r2SCAN meta-GGA run on Sc3RuC4 (Immm) finished: cell volume per atom = 11.5 Å3/atom [lab value: volume 11.51 Å³/atom (293 K, diffraction)]
r2SCAN meta-GGA run on LuIrIn5 (I4mm), spin-paired calculation finished: cell volume per atom = 22.9 Å3/atom
r2SCAN meta-GGA run on Sc6NiRuGa (Immm) finished: cell volume per atom = 19.9 Å3/atom
r2SCAN meta-GGA run on TlCuW2O8 (P-1) finished: cell volume per atom = 12.6 Å3/atom